Compound; Space group; System; Theory; Remark; Result; expt.
hexagonal Zr6FeGa2; P-62m; neutral Fe(Zr) center (14-fold site), 27-atom cell; DFT-PBEsol; -; "electronic density of states near the Fermi level (within about 0.4 eV) 1.038 states/eV per atom; spin polarization around the Fermi energy -0.95 %; net spin magnetisation per cell 2.403 μB; maximum atom-resolved spin moment 2.381 μB"; -
tetragonal MnGaGe; P4/nmm; Hf(Mn) center, 1 in 8; DFT-PBEsol; -; "electronic density of states near the Fermi level (within about 0.4 eV) 0.511 states/eV per atom; spin polarization around the Fermi energy -6.18 %; net spin magnetisation per cell 14.53 μB; maximum atom-resolved spin moment 2.256 μB"; -
cubic RuRh3; Pm-3m; neutral Vac(Ru) center, 32-atom cell; DFT (r2SCAN); -; electronic density of states near the Fermi level (within about 0.4 eV) 1.161 states/eV per atom; -
trigonal TiIrSi; P31m; neutral Ti(Ir) center, 27-atom cell; r2SCAN+SOC; doubtful: the average over energy may be far from the value at the Fermi level itself, and can even change the other way; electronic density of states near the Fermi level (within about 0.4 eV) 0.551 states/eV per atom; -
trigonal Pt3CuAl6; P3m1; neutral B(i) center, 40-atom cell; HISS; -; electronic density of states near the Fermi level (within about 0.4 eV) 0.142 states/eV per atom; -
tetragonal MgCd2Y4Ag; I4mm; -; DFT-PBEsol; -; "electronic density of states near the Fermi level (within about 0.4 eV) 0.950 states/eV per atom; ΔH_mix relative to Mg3Y4Ag (P4/mmm) and Cd3Y4Ag (P4/mmm) 0.049 meV atom⁻¹"; -
trigonal CoPd; P3m1; -; DFT (r2SCAN); -; "electronic density of states near the Fermi level (within about 0.4 eV) 0.816 states/eV per atom; spin polarization around the Fermi energy -64.61 %; maximum atom-resolved spin moment 2.194 μB"; Co0.5Pd0.5 (alloy, Fm-3m): ordered moment = 1.97 μB (for Co, magnetic diffuse neutron scattering)
trigonal W2Mo4C5Si; P3m1; vanadium on the W site (6-fold site), 25% V; r2SCAN+SOC; -; electronic density of states near the Fermi level (within about 0.4 eV) 0.373 states/eV per atom; -
tetragonal Nb2Co2Cu; P4/mbm; -; vdW-DF2; -; electronic density of states near the Fermi level (within about 0.4 eV) 0.863 states/eV per atom; -
hexagonal SrPtSb; P-6m2; neutral Vac(Sb) center, 24-atom cell; DFT-PBEsol; -; electronic density of states near the Fermi level (within about 0.4 eV) 0.518 states/eV per atom; -
cubic SrIrSi; P2_13; Ge(Si) center, 1 in 8; HISS; -; electronic density of states near the Fermi level (within about 0.4 eV) 0.478 states/eV per atom; -
MoFeGa; P-62m; V substituting for Mo, 1 in 9; r2SCAN+SOC; doubtful: the average over energy may be far from the value at the Fermi level itself, and can even change the other way; electronic density of states near the Fermi level (within about 0.4 eV) 0.511 states/eV per atom; -
hexagonal NbAu2; P6/mmm; Co(Nb) center, 1 in 9; hybrid DFT (HSE06); -; "electronic density of states near the Fermi level (within about 0.4 eV) 0.345 states/eV per atom; spin polarization around the Fermi energy -9.44 %; maximum atom-resolved spin moment 2.147 μB"; -
rhombohedral Cu2Ti3CrS8; R-3m; -; DFT (r2SCAN); not the ground state; "electronic density of states near the Fermi level (within about 0.4 eV) 0.368 states/eV per atom; maximum atom-resolved spin moment 2.802 μB"; -
B2 PdAl; Pm-3m; Sn(Pd) center, 6.25% Sn; DFT (r2SCAN); -; electronic density of states near the Fermi level (within about 0.4 eV) 0.271 states/eV per atom; -
Cu3AsSe4; I-42m; -; r2SCAN+rVV10; -; electronic density of states near the Fermi level (within about 0.4 eV) 0.347 states/eV per atom; -
Sc4BiSe2; P21/m; Sn substituting for Bi, 1 in 4; hybrid DFT (HSE06); -; electronic density of states near the Fermi level (within about 0.4 eV) 0.460 states/eV per atom; -
tetragonal RbCu4Se3; P4/mmm; Zn(Cu) center, 1 in 16; DFT-PBEsol; -; electronic density of states near the Fermi level (within about 0.4 eV) 0.375 states/eV per atom; -
orthorhombic Mg14GaSn; Amm2; neutral Ga(Mg) center (site 2 of 7), 32-atom cell; DFT-PBEsol; -; electronic density of states near the Fermi level (within about 0.4 eV) 0.401 states/eV per atom; -
monoclinic Ni6AuZn5; P2/m; -; DFT (r2SCAN); -; electronic density of states near the Fermi level (within about 0.4 eV) 0.426 states/eV per atom; -
orthorhombic ScMo2Al2In2; Imm2; -; DFT (r2SCAN); -; "electronic density of states near the Fermi level (within about 0.4 eV) 0.497 states/eV per atom; polycrystalline shear modulus in the Voigt-Reuss-Hill approximation 72.74 GPa; VRH-averaged elastic modulus E 184.4 GPa; ΔH_mix relative to ScMo2Al4 (I4/mmm) and ScMo2In4 (I4/mmm) 42.15 meV atom⁻¹; VRH Poisson's ratio 0.268; polycrystalline longitudinal sound velocity 5.827 km s⁻¹"; -
orthorhombic La5Ga2; Ibam; -; r2SCAN+SOC; -; electronic density of states near the Fermi level (within about 0.4 eV) 1.077 states/eV per atom; -
orthorhombic ZrCoCu2; Fmmm; -; DFT-PBEsol; -; "electronic density of states near the Fermi level (within about 0.4 eV) 0.351 states/eV per atom; polycrystalline shear modulus in the Voigt-Reuss-Hill approximation 53.75 GPa; VRH-averaged elastic modulus E 145.8 GPa; VRH Poisson's ratio 0.356; polycrystalline longitudinal sound velocity 5.252 km s⁻¹; polycrystalline transverse sound velocity 2.484 km s⁻¹"; -
orthorhombic MgFeCr4O8; Imm2; neutral Fe(Cr) center (site 2 of 2), 28-atom cell; rMS-RPBEl; -; "electronic density of states near the Fermi level (within about 0.4 eV) 0.157 states/eV per atom; spin polarization around the Fermi energy -35.31 %; net spin magnetisation per cell 6.936 μB; maximum atom-resolved spin moment 3.786 μB"; -
hexagonal MoPt3Ni3; P6_3/m; -; DFT (r2SCAN); -; electronic density of states near the Fermi level (within about 0.4 eV) 0.929 states/eV per atom; -
CaCu4Si3; P4/mmm; neutral Si vacancy (5-fold site), 32-atom cell; DFT-PBEsol; -; electronic density of states near the Fermi level (within about 0.4 eV) 0.363 states/eV per atom; -
Ba3Sc2O7; I4/mmm; -; r2SCAN+SOC; doubtful: a missing or small moment may come from starting with too little spin, or none; electronic density of states near the Fermi level (within about 0.4 eV) 0.936 states/eV per atom; -
Ta2Nb5; I4/mmm; neutral Nb vacancy (site 3 of 3), 35-atom cell; DFT (r2SCAN); -; electronic density of states near the Fermi level (within about 0.4 eV) 1.308 states/eV per atom; -
tetragonal IrPd3; I4/mmm; neutral Vac(Ir) center, 32-atom cell; HISS; -; electronic density of states near the Fermi level (within about 0.4 eV) 0.715 states/eV per atom; -
trigonal V2Mo7; P-3m1; -; DFT (r2SCAN); -; electronic density of states near the Fermi level (within about 0.4 eV) 0.537 states/eV per atom; -
L12 NbRh3; -; Na(Nb) center, 25% Na; SCAN; -; electronic density of states near the Fermi level (within about 0.4 eV) 0.805 states/eV per atom; -
rhombohedral Zr2V3W; R-3m; -; r2SCAN+D3(BJ)-ATM+SOC; -; electronic density of states near the Fermi level (within about 0.4 eV) 1.335 states/eV per atom; -